tetragonal HfNbO4 (space group P-4m2), neutral lithium in an interstitial position (Li_i), 24 atoms per supercell, pure elements as reference
functional: DFT (PBE)
defect formation energy: 1.10 eV

(100) TiNbO$_4$ surface (space group I$\bar{4}$m2, No. 119), 7.8 Å thick film
functional: HSE03
remark: doubtful: this k-mesh is coarse for a metal
work function: 3.82 eV

Pb2CO3Br2 (space group P4/mbm), Cl substituting for Br (13-fold site), 1 in 8
functional: MACE-MPA-0 (machine-learned potential)
substitution energy: -0.33 eV

PtHfSi (space group Pnma, No. 62)
functional: DFT (PBEsol)
lattice constant a: 6.540 Å
lattice constant b: 3.873 Å
lattice constant c: 7.504 Å
density: 14.04 g/cm³
mean distance to the nearest neighbour: 2.554 Å
shortest distance between two atoms: 2.467 Å
lab value: a = 6.544, b = 3.88, c = 7.5 Å (X-ray diffraction, on the paper's own axes)

InGaSSe (space group P63mc), sheet, 1 layer
functional: DFT-LDA
remark: doubtful
ionization energy: 6.10 eV

(010) W$_2$GeSi$_3$ surface (space group Amm2, No. 38), 4.6 Å thick film
functional: PET-MAD-S 1.6 (machine-learned potential)
surface energy: 2.09 J/m2

LiBO2 (space group I-42d), (110) surface, 6.0 Å film
functional: PET-OMAD-S+D3(BJ) (machine-learned potential)
surface energy: 1.27 J/m2

AuPd (space group R$\bar{3}$m, No. 166), neutral vacancy on the gold sublattice, Au-rich limit, 32-atom supercell under +0.8% (0001) biaxial strain ({111} of the parent cubic lattice)
functional: DFT (PBEsol)
remark: doubtful
defect formation energy: 1.44 eV

RhRu$_5$ (space group Pmm2, No. 25), silver substitutional on rhodium, dopant: Ag, 25%
functional: DFT (PBE)
density of states within about 0.4 eV of the Fermi level: 0.955 states/eV per atom

MnP, thin film exposing the (100) face, ~10 Å thick, outermost P replaced by Te
functional: DFT (PBEsol)
density of states within about 0.2 eV of the Fermi level: 0.756 states/eV per atom
spin polarisation near the Fermi level: -31.42 %
largest spin moment on one atom: 2.582 μB

(11$\bar{2}$0) WTaN$_2$ surface (space group P$\bar{6}$m2, No. 187), 5.8 Å thick film
functional: DFT-LDA
remark: doubtful: it includes the strain energy of another functional's geometry
surface energy: 2.88 J/m2

Na2Li2B2O5 (space group P1)
functional: DFT-LDA
calculated band gap: 3.87 eV

VLiF$_3$ (space group R3c, No. 161), titanium substitutional on vanadium, dopant: Ti, 25%
functional: PBEsol+U
net spin moment of the cell: 11 μB
largest spin moment on one atom: 2.754 μB

SnNbS$_3$Se (space group Cm, No. 8), nanosheet, 2-layer
functional: r2SCAN+D3(BJ)
work function: 5.62 eV

Al$_6$Ca$_3$SrO$_{13}$ (space group R3m, No. 160)
functional: rigid-ion Morse (force field)
shear modulus (Hill average): 24.90 GPa
Young's modulus (Hill average): 68.60 GPa
highest zone-centre vibration of the computed cell: 845.1 cm⁻¹
energy of mixing from Ca4Al6O13 and Sr4Al6O13 in the I-43m structure: 2.532 meV/atom

AlGaSc$_2$O$_6$ (space group R3, No. 146), neutral gallium-on-scandium antisite (site 1 of 2), simulation box of 40 atoms
functional: DFT (PBEsol)
mean outward shift of the defect site's first shell of neighbours: -0.063 Å
largest shift of a host atom: 0.107 Å

Au$_2$Sr (space group P6/mmm, No. 191), neutral vacancy on the strontium sublattice, simulation box of 36 atoms
functional: revTPSS
density of states within about 0.4 eV of the Fermi level: 0.301 states/eV per atom

TiHfSi$_4$ (space group F222, No. 22), neutral vacancy on the silicon sublattice (14-fold site), simulation box of 36 atoms
functional: r2SCAN meta-GGA
density of states within about 0.4 eV of the Fermi level: 0.380 states/eV per atom

Pt$_3$TeS$_3$Se$_2$ (space group Cm, No. 8), neutral sulfur-on-platinum antisite (next to 3 S, 1 Se and 2 Te), 27-atom host supercell, chemical potentials taken from the elemental phases
functional: PET-MAD-S 1.6 (machine-learned potential)
remark: doubtful: it includes the strain energy of another functional's geometry
defect formation energy: 2.62 eV

ScInN2 (space group R-3m), Ti substituting for In, under +1.6% of biaxial strain in the (0001) plane ({111} on the underlying cubic axes), 14.3% Ti
functional: HSE06 hybrid DFT
calculated widest gap near the Fermi level: 2.007 eV
calculated gap between filled and empty levels: 0.000 eV

SnGeO4 (space group Cmmm), (010) surface, 13.3 Å film
functional: DFT (PBE)
surface energy: 0.93 J/m2

beta1-NiZn (space group P4/mmm), (110) surface, 9.4 Å film
functional: DFT (PBEsol)
density of states within about 0.2 eV of the Fermi level: 0.384 states/eV per atom

(001) NbTi$_2$N$_3$ surface (space group Immm, No. 71), 9.1 Å thick film
functional: r2SCAN meta-GGA
density of states within about 0.2 eV of the Fermi level: 0.411 states/eV per atom

Zr$_6$Hf$_2$C$_3$N$_5$ (space group C2, No. 5)
functional: PET-MAD-S 1.6 (machine-learned potential)
volume: 12.4 Å³/atom

NiTe, thin film exposing the (10$\bar{1}$0) face, ~10 Å thick, outermost Te replaced by S
functional: SCAN
density of states within about 0.2 eV of the Fermi level: 0.589 states/eV per atom

Be$_4$Te$_3$Se (space group P$\bar{4}$3m, No. 215)
functional: PW91
mean electronic relative permittivity: 7.154
long-wavelength refractive index (mean over directions): 2.675
birefringence (extraordinary less ordinary index): 0.000

NbNiAl2 (space group I-4m2), (100) surface, 7.6 Å film
functional: r2SCAN meta-GGA
remark: doubtful: it includes the strain energy of another functional's geometry
surface energy: 1.89 J/m2

CuAl$_2$ (space group P$\bar{3}$m1, No. 164), gallium substitutional on aluminum, +2% biaxial strain in the (0001) plane (cubic {111}), 1 in 18 substituted
functional: DFT-LDA
remark: doubtful
density of states within about 0.4 eV of the Fermi level: 0.293 states/eV per atom

AlIn$_2$Cu$_3$O$_6$ (space group C2/m, No. 12)
functional: MACE-MPA-0+D3(BJ) (machine-learned potential)
shear modulus (Hill average): 44.06 GPa
Young's modulus (Hill average): 119.4 GPa
Poisson's ratio (Hill average): 0.355
longitudinal speed of sound in a polycrystal: 5.748 km/s
transverse speed of sound in a polycrystal: 2.725 km/s
elastic Debye temperature: 391.5 K

SnSi4C3Ge2 (space group R3m)
functional: DFT (PBE)
density of states within about 0.2 eV of the Fermi level: 0.127 states/eV per atom

Pt2Ni3 (space group C2/m), (001) surface, 12.4 Å film
functional: PET-OMat-S (machine-learned potential)
surface energy: 2.14 J/m2

MoWO$_6$ (space group Pmn2$_1$, No. 31)
functional: DFT (PBE)
mean electron mass: 0.76 m_e